DFT results

With r2SCAN meta-GGA, we obtain for Na$_2$In$_2$Bi$_2$Sb$_5$As (Pm) a formation energy of -0.24 eV per atom.
With r2SCAN+rVV10, we obtain for CaGd$_2$ThAs$_4$ (R$\bar{3}$m) a ρ of 6.99 g cm⁻³ and an E$_{coh}$ per atom of 5.30 eV per atom.
With HSE06 hybrid DFT, we obtain for Na$_3$BSe$_3$ (P6$_3$/m) an atomic volume of 26.4 Å^3/atom.
Calculations on Ca$_2$BiTaO$_6$ (P2$_1$) with r2SCAN meta-GGA yield a formation energy of -2.81 eV per atom.
With HSE06 hybrid DFT, we obtain for VSiO$_3$ (R$\bar{3}$) (temperature: 300) (remark: without scattering by spins) a κ$_{ph}$ at 300 K along the most thermally conductive direction, from the BTE at the HSE06 level of 33.37 W/(m·K), an isotopically pure mean κ$_L$ at 300 K (HSE06, BTE) of 32.88 W/(m·K), a κ$_L$ along a at 300 K (HSE06, BTE) of 33.37 W/(m·K), a κ$_{ph}$,b (300 K, HSE06 BTE) of 33.37 W/(m·K) and a κ$_L$ along c at 300 K (HSE06, phonon BTE) of 31.65 W/(m·K).
Calculations on the (114) face of Sc$_2$CoGa$_2$Al$_{10}$ (P4/mmm) (no spin) with DFT (PBEsol) yield an E$_{surf}$ of 1.33 J/m².
Calculations on CsNb2O6 (Fd-3m) with r2SCAN meta-GGA yield a signed spin polarisation of the current (majority +, minority −) of -100 %, a minimum plasma frequency over all directions of 1.31 eV, an ω$_p$ (maximum over directions) of 1.31 eV, a resistivity–MFP product of 46.2 10⁻¹⁶ Ω m², a ρ × λ (best axis) of 46.2 10⁻¹⁶ Ω m² and a ρλ figure of merit along the least favorable axis of 46.2 10⁻¹⁶ Ω m².
Calculations on Be$_4$MoO$_7$ (F$\bar{4}$3m) with r2SCAN meta-GGA yield a ρ of 3.72 g cm⁻³, an energy relative to competing phases of 65 meV per atom and an E$_{coh}$ per atom of 6.00 eV per atom.
Calculations on Ca$_2$(O$_2$)F$_2$ (C2/m) with r2SCAN+rVV10 yield an atomic volume of 12.7 Å^3/atom.
Calculations on CaPdO$_3$ (Cmcm) with r2SCAN, at 300 K with vibrations yield a phonon-corrected volume V at 300 K from the r2SCAN meta-GGA of 11.35 Å^3/atom.
With r2SCAN meta-GGA, we obtain for β-Nb2C (P-31m) a bulk elastic modulus of 251 GPa.
With r2SCAN+rVV10, we obtain for the (100) face of Cs$_6$Ta$_5$ReOCl$_4$F$_{30}$ (P1) (remark: perhaps lowered by a distortion) an E$_{surf}$ of 0.17 J/m².
Calculations on LiRu$_2$Ir$_2$Pd (P4/mmm) with r2SCAN, intrinsic part, bands filled at 300 K yield a σ$_{SH}$ (r2SCAN, spin ∥ spin current) of 325 ħ/e S/cm and a spin Hall conductivity σ$_{SH}$ from the r2SCAN meta-GGA of 888 ħ/e S/cm.
With Boltzmann equation in the hybrid HSE06, we obtain for CsTa3O8 (cesium tantalum oxide) (#63) (temperature: 300) a HSE06-BTE ⟨κ$_l$⟩ at 300 K of 2.79 W/(m·K), a lowest principal lattice thermal conductivity (LTC) at 300 K from an HSE06 phonon BTE calculation of 0.97 W/(m·K), an anisotropy factor κ$_{lat}$(max)/κ$_{lat}$(min) at T = 300 K from the BTE with the HSE06 hybrid functional of 5.29, a HSE06-BTE average phonon linewidth normalized by frequency at 300 K of 2.15 % and a fractional contribution of the wave-like channel to κ$_{ph}$ at T = 300 K (BTE, HSE06 force constants) of 8.32 %.
Calculations on LaYO$_2$(O$_2$) (Cm) with r2SCAN meta-GGA yield a κ$_L$ along the highest-κ direction at 300 K (r2SCAN, BTE) of 9.38 W/(m·K).
Calculations on KMgBi (P4/nmm) with HSE06 hybrid DFT yield a calculated band gap E$_g$ of 1.05 eV. When it is measured, the band gap is 0.02 eV (single crystal, 5.2 K, scanning tunnelling spectroscopy).
With Meep, on r2SCAN+U with the gap of HSE06, we obtain for Ni$_3$PdPt$_2$O$_9$ (P$\bar{3}$) (remark: a lower bound) a wire-grid extinction ratio (ER) at λ = 248 nm of 66.1 dB.
With r2SCAN+rVV10, we obtain for B4O3N2 (C2/c) a ρ of 2.41 g cm⁻³, an energy relative to competing phases of 43 meV per atom and an E$_{coh}$ per atom of 6.83 eV per atom.
With the Bethe-Salpeter equation (on r2SCAN's bands), we obtain for (P$_2$Cl$_2$)(AsCl$_3$)$_4$ (P$\bar{1}$) a S$_1$ exciton binding energy (BSE) of 2.007 eV, a splitting between the lowest singlet and the first non-dark singlet of 565 meV and a singlet–triplet energy gap ΔE$_{ST}$ of 1273.8 meV.
Calculations on Li2MgSi (F-43m) with r2SCAN meta-GGA yield an atomic volume of 16.1 Å^3/atom.
Calculations on NaLiMo$_2$O$_4$ (C2/m) with r2SCAN+U yield a net spin moment of 0.00 μ_B/atom.
Calculations on PbBiTe2 (R-3m) with r2SCAN+rVV10 yield a plasma frequency ω$_p$ along a of 7.18 eV, a b-axis plasma frequency of 7.18 eV, a Drude plasma frequency for E ∥ c of 4.71 eV and an ω$_p$ (maximum over directions) of 7.18 eV.
With r2SCAN+U, we obtain for nickel trifluoride (NiF$_3$) (C2/c) an atomic volume of 10.7 Å^3/atom.
Calculations on ScAs (P63/mmc) with r2SCAN meta-GGA yield a formation energy of -1.51 eV per atom. When ScAs (NaCl type, Fm-3m) is measured, the formation enthalpy is -272.7 kJ/mol (298 K).